Calculated properties

Task: estimate the PBEsol result for Cd3Ga2O6 [R3m, rhombohedral].
Answer: lowest zone-center optical phonon frequency (negative if imaginary) 24.55 1/cm

Task: estimate the TPSS result for bcc Fe (initial space group Fmmm, No. 69).
Answer: theoretical E_gap 0.00 eV
Measurements on Fe (Im-3m) find a band gap of 0 eV (a metal, no gap).

Task: estimate the PBE+D2 result for Al3P2As [Imm2, orthorhombic] (remark: doubtful).
Answer: electron band mass 0.32 m_e

Q: What does PBE give for Au2Ga3AlP6 [Cm, monoclinic]?
A: The volumetric mass density is 5.386 g/cm³, the average nearest-neighbor distance is 2.372 angstrom, the lattice parameter along the a axis is 19.82 angstrom, the b lattice parameter is 3.841 angstrom, the unit cell dimension c is 6.869 angstrom and the angle β between the conventional lattice vectors a and c is 105.8 °.

Task: estimate the HSE06@PBE result for Li2BiNbO6 [R-3, rhombohedral].
Answer: theoretical E_gap 3.18 eV

Task: estimate the PET-OMAD-S (machine-learned potential) result for In2AlP2As [P3m1, trigonal] (remark: without LO-TO splitting).
Answer: highest Γ-point phonon frequency 414 1/cm

Q: What does PBEsol give for Ta2VC3 [Immm, orthorhombic]?
A: The density of electronic states g(E) within roughly 0.2 eV on either side of the Fermi level is 0.411 states/eV per atom.

Q: What does GW (G₀W₀@PBE) give for Ba2ZrTiO6 [P4mm, tetragonal] (ε_biax = +3% in the (001) plane)?
A: The theoretical Eg^dir is 3.907 eV.

Task: estimate the r2SCAN result for GeSi3 [P3m1] (+3% biaxial strain in the (0001) plane, other dimensions held) (remark: doubtful).
Answer: electron band mass 0.13 m_e

Task: estimate the PBE result for MgY4ScRh2 [R-3m, rhombohedral].
Answer: ΔEf -0.29 eV per atom

Q: What does PBE give for ReAuZn2 [P4/mmm, tetragonal]?
A: The density of electronic states g(E) within roughly 0.2 eV on either side of the Fermi level is 0.569 states/eV per atom and the Fermi velocity averaged over the Fermi surface is 4.481 10⁵ m/s.

Task: estimate the PBEsol0 result for Sc3Y2N5 [I4/mmm, tetragonal] (remark: doubtful: the step to a band edge, which was taken from another method's bands, may not hold here).
Answer: theoretical E_gap 1.55 eV

Task: estimate the PET-OMAD-S (machine-learned potential) result for Hg3ZnS2Se2 [I4/mmm].
Answer: ΔEf -0.17 eV per atom

Q: What does PBEsol give for ordered In0.5Sc0.5N [P-4m2, tetragonal] (ε_biax = -0.5% in the (001) plane)?
A: The volume is 14.8 Å^3/atom.

Q: What does PET-OMat-S (machine-learned potential) give for α-CsSO2F?
A: The volume is 24.1 Å^3/atom.

Q: What does PBEsol give for Cs4HfZrI12 [R-3m, rhombohedral] (ε_biax = -1% in the (10-10) plane)?
A: The strain energy per atom is 0.623 meV/atom and the half-trace of the in-plane stress tensor (compression negative) is -0.237 GPa.

Q: What does LDA give for NbV [Pm-3m]?
A: The volume is 15.0 Å^3/atom.

Q: What does MEAM (force field) give for L10 PtNi [P4/mmm, tetragonal] (at 4 GPa)?
A: The volume is 12.8 Å^3/atom.

Q: What does PBEsol give for α-quartz SiO2 [P3_221, trigonal] (+1% uniaxial deformation along [11-20])?
A: The electron band mass is 0.50 m_e.
Experimentally, SiO2 (amorphous) has an electron mass of 0.5 m_e (film, tunnelling effective mass, thermally grown thin oxide, Fowler-Nordheim tunnelling).

Task: estimate the GFN1-xTB (tight binding) result for wurtzite GaN (+3% biaxial strain parallel to (11-20), zero out-of-plane strain).
Answer: strain energy per atom 15.96 meV/atom and half-trace of the in-plane stress tensor (compression negative) 6.130 GPa

Q: What does PET-MAD-S 1.6 (machine-learned potential) give for ordered Sc0.5Ga0.5N [P4/mmm, tetragonal]?
A: The ΔEf is -1.14 eV per atom.

Task: estimate the r2SCAN result for FePt3 [P4/mmm] (at 4.5 GPa).
Answer: magnetic moment per atom 0.00 μB per atom
In the lab, Fe0.25Pt0.75 (alloy, Fm-3m) at ambient pressure shows a saturation moment per atom of 0.94 μB (4.2 K, magnetization).

Task: estimate the rigid-ion Morse (force field) result for ordered Mg0.75Zn0.25O [P4/mmm, tetragonal] (at 10 GPa).
Answer: volume 8.9 Å^3/atom

Q: What does PBEsol give for WP [P6_3mc, hexagonal]?
A: The volume is 15.8 Å^3/atom.
Measurements on WP (Pnma) find a volume of 14.39 Å³/atom (diffraction).

Q: What does HSE06 give for SrAuBi [P63/mmc]?
A: The theoretical E_gap is 0.00 eV.

Task: estimate the EAM (force field) result for α-Ti.
Answer: lowest zone-center optical phonon frequency (negative if imaginary) 118.6 1/cm

Task: estimate the PBEsol result for Hf2ZrTiO8 [P-42m, tetragonal] (ε_biax = +2.4% in the (001) plane).
Answer: theoretical Eg^dir 3.381 eV

Q: What does PBEsol give for ZrO2 [P4_2/nmc, tetragonal] (-2.4% biaxial strain parallel to (001), zero out-of-plane strain)?
A: The average nearest-neighbor distance is 2.058 angstrom, the minimum first-shell coordination distance d_min of O is 2.058 angstrom and the maximum distance from O to its first-shell neighbors is 2.058 angstrom.

Task: estimate the r2SCAN result for SnO2 [P4_2/mnm, tetragonal] (fixed BiO2 cell).
Answer: theoretical E_gap 0.00 eV
When unstrained SnO2 (phase not stated) is measured, the band gap is 3.6 eV (macroscopic bulk).

Task: estimate the MACE-MPA-0 (machine-learned potential) result for HfTiSiGe [Pm, monoclinic] (ε_biax = -3% in the (001) plane).
Answer: volume 16.1 Å^3/atom

Task: estimate the SevenNet-0 (machine-learned potential) result for YAl2Si2 [P-3m1, trigonal] (remark: without LO-TO splitting).
Answer: highest Γ-point phonon frequency 341 1/cm

Task: estimate the r²SCAN+rVV10 result for Cd2SeTe [Pmmn].
Answer: volumetric mass density 7.045 g/cm³, average nearest-neighbor distance 2.822 angstrom, lattice parameter along the a axis 4.154 angstrom, b lattice parameter 4.163 angstrom, unit cell dimension c 11.76 angstrom and mean bond length between the Cd site and its 3 nearest neighbours 2.892 angstrom